First-principles data

Within rev-vdW-DF2, trigonal NbMoSe3S (space group P3m1) (+3% biaxial strain in the (0001) plane, other dimensions held) is found to have a calculated bandgap of 0.00 eV. Within AM05, monoclinic ZrO2 (space group P21/c) (-2.25% biaxial strain in the (010) plane) is found to have an electron band mass of 1.20 m_e. SnSiO4 (space group Cmmm) (+4.5% shear strain between [001] and [010]) was studied in GW (G0W0@PBE), where its calculated bandgap equals 4.29 eV. Within PET-OMat-S (machine-learned potential), rhombohedral SnSi4C5 (space group R3m) (-1.5% uniaxial strain along [11-20]) is found to have a volume of 11.5 Å^3/atom. tetragonal Ba2ZrSnO6 (space group P4/mmm) was studied in HSE06@PBE, where its calculated E_g^dir equals 5.658 eV. In the lab, BaZr0.5Sn0.5O3 (alloy, Pm-3m) shows a band gap of 4.2 eV (UV-vis diffuse reflectance at room temperature). A sheet of WMo3SSe7 (+1% biaxial strain in its plane) was studied in SevenNet-0 (machine-learned potential), where its strain energy equals 2.604 meV atom⁻¹ and its mean normal membrane stress (tension positive) equals 1.297 N/m. tetragonal CoNi6Cu (space group P4/mmm) was studied in MACE-MPA-0 (machine-learned potential), where its formation energy equals 0.01 eV per atom. rhombohedral B5P3Sb2 (space group R3m) was studied in r2SCAN, where its formation energy equals 0.00 eV per atom. cubic MnRh (space group Pm-3m) (-2% biaxial strain in the (001) plane) was studied in revPBE, where its mean density of states in a window of roughly ±0.2 eV centred on E_F equals 0.826 states/eV per atom, its spin polarization ratio near the Fermi energy equals 79.91 %, its highest spin moment of any atom equals 3.433 μB, its strain energy equals 8.538 meV atom⁻¹ and its ⟨σ_∥⟩ (tension positive) equals -4.622 GPa. Measurements on unstrained MnRh (tetragonal CuAu (L1_0) type, P4/mmm) find an ordered moment of 2.3 μB (for Mn, 77 K, neutron diffraction). SnSrTiZrO6 (space group F-43m) was studied in r2SCAN (remark: doubtful: it includes the strain energy of another functional's geometry), where its formation energy equals -3.00 eV per atom. monoclinic TiNbAs2Cl2 (space group P2/m) was studied in r2SCAN (remark: doubtful: it includes the strain energy of another functional's geometry), where its formation energy equals -0.90 eV per atom. Within MACE-MPA-0 (machine-learned potential), tetragonal La2YAlO6 (space group P4/mmm) (remark: without LO-TO splitting) is found to have a top zone-centre optical mode of 795 1/cm. Within PBE, a sheet of Bi2Te2Se is found to have an electron band mass of 0.10 m_e. tetragonal TiCoCuPt (space group P4mm) was studied in r²SCAN+rVV10 (remark: doubtful), where its mean density of states in a window of roughly ±0.2 eV centred on E_F equals 0.454 states/eV per atom and its average electron speed at the Fermi level equals 2.267 10⁵ m/s. Within PET-OMAD-S (machine-learned potential), anatase titanium dioxide (space group I41/amd) (+2.4% biaxial strain in the (001) plane) is found to have a strain energy of 11.30 meV atom⁻¹ and a ⟨σ_∥⟩ (tension positive) of 6.790 GPa. Within MACE-MPA-0 (machine-learned potential), rhombohedral Sc3In2N5 (space group R-3m) is found to have an elastic stiffness coefficient c44 of 88.34 GPa, a Poisson's ratio (Voigt–Reuss–Hill average) of 0.247, a longitudinal wave velocity of the polycrystalline aggregate of 7.269 km/s, a transverse wave speed c_T in a polycrystalline solid of 4.213 km/s and a Debye temperature from elastic constants of 607.2 K.